crystal; symmetry; case; method; remark; result; expt.
Ta4WMo3N8; C2/m; +2.25% biaxial strain in the (010) plane; r2SCAN meta-GGA; -; "lattice constant a 11.84 Å; lattice constant b 5.730 Å; lattice constant c 5.043 Å; density 12.70 g/cm³; mean distance to the nearest neighbour 2.216 Å; shortest distance from Mo to its first shell of neighbours 2.225 Å"; -
ScNbS4 (scandium niobium sulfide); No. 10; +1.5% biaxial strain parallel to (100); rev-vdW-DF2; -; calculated band gap 0.00 eV; -
TiAl3O6 (titanium aluminum oxide); No. 146; +2.25% biaxial strain parallel to (0001); MACE-MPA-0 (machine-learned potential); -; volume 9.4 Å³ per atom; -
MgLu2O4 (magnesium lutetium oxide); No. 139; -; DFT (PBEsol); doubtful; hole mass (harmonic mean over directions) 1.313 m_e; -
ZrMoN2 (zirconium molybdenum nitride); No. 187; +0.5% biaxial strain parallel to (0001); PET-OMAD-S (machine-learned potential); -; lowest optical phonon at the zone centre (negative if imaginary) 146.2 cm⁻¹; -
SbFeO2F2; No. 15; +2% biaxial strain parallel to (100), zero out-of-plane strain; DFT-LDA; doubtful: the k-points may have missed a band edge, or a crossing of bands; hole mass (harmonic mean over directions) 1.346 m_e; -
Cs2SnGeBr6; No. 83; +2.4% biaxial strain parallel to (100); DFT (PBEsol); doubtful: the gap is so narrow that the bands may be inverted; mean electron effective mass 0.09 electron masses; -
WNbCN; P-6m2; -; DFT (PBE); -; "density of states within about 0.2 eV of the Fermi level 0.452 states/eV per atom; mean Fermi velocity 5.039 10⁵ m/s"; -
TaV3O8 (tantalum vanadium oxide); No. 65; -; PET-OMat-S (machine-learned potential); -; "shear modulus (Hill average) 102.1 GPa; Young's modulus (Hill average) 265.4 GPa"; -
B2 YRh; Pm-3m; -; PET-OMat-S (machine-learned potential); -; bulk modulus 107 GPa; -
intermetallic Li2AgBi; No. 225; -; DFT-LDA; -; "density of states within about 0.2 eV of the Fermi level 0.301 states/eV per atom; mean Fermi velocity 7.607 10⁵ m/s"; -
CoAgSi2; Pmc21; -2% biaxial strain in the (100) plane; DFT (PBEsol); -; "density of states within about 0.2 eV of the Fermi level 0.353 states/eV per atom; energy relative to the unstrained cell 4.920 meV/atom"; -
Sn6SSe2Te3; C2/m; -1% biaxial strain in the (001) plane; DFT (PBEsol); -; "lattice constant a 7.388 Å; lattice constant b 12.80 Å; lattice constant c 7.486 Å; density 6.385 g/cm³; mean distance to the nearest neighbour 2.965 Å; shortest distance from Se to its first shell of neighbours 2.968 Å"; -
zinc-blende Si0.5Sn0.5; -; -; DFT-LDA; -; volume 26.7 Å³ per atom; -
AgAlSeS; No. 24; -; PBE0; -; calculated smallest direct gap 3.295 eV; -
Cd3SeTe2; No. 12; -; r2SCAN meta-GGA; -; formation energy -0.46 eV per atom; -
BP; No. 166; -; PBE+D3; -; bulk modulus 162 GPa; BP (F-43m): bulk modulus = 172 GPa
ordered ZnS0.5Se0.5; No. 156; +2.4% biaxial strain parallel to (0001), zero out-of-plane strain; HSE06@PBE; -; calculated smallest direct gap 2.413 eV; -
TiNiGePb; No. 31; -; DFT (PBEsol); -; calculated band gap 0.00 eV; -
MoSi3O8; No. 115; pressure: 12 GPa; DFT (PBE); -; "lattice constant a 3.539 Å; lattice constant c 8.969 Å; density 4.556 g/cm³; mean distance to the nearest neighbour 1.768 Å; mean distance from the Mo site to its 4 nearest neighbours 1.898 Å"; -
WSn2S3Se3; No. 156; -; rev-vdW-DF2; -; "density 6.113 g/cm³; mean distance to the nearest neighbour 2.595 Å; lattice constant a 3.629 Å; lattice constant c 17.97 Å; mean distance from the W site to its 6 nearest neighbours 2.545 Å"; -
Lu3LaB (lutetium lanthanum boride); No. 221; -; DFT (PBEsol); -; density of states within about 0.2 eV of the Fermi level 1.214 states/eV per atom; -
AgScO2 (silver scandium oxide); No. 123; -; r²SCAN+D3(BJ); -; mean Fermi velocity 2.127 10⁵ m/s; -
WZ InP; -; -; PET-MAD-S 1.6 (machine-learned potential); -; volume 25.7 Å³ per atom; InP (F-43m): volume = 25.27 Å³/atom (diffraction)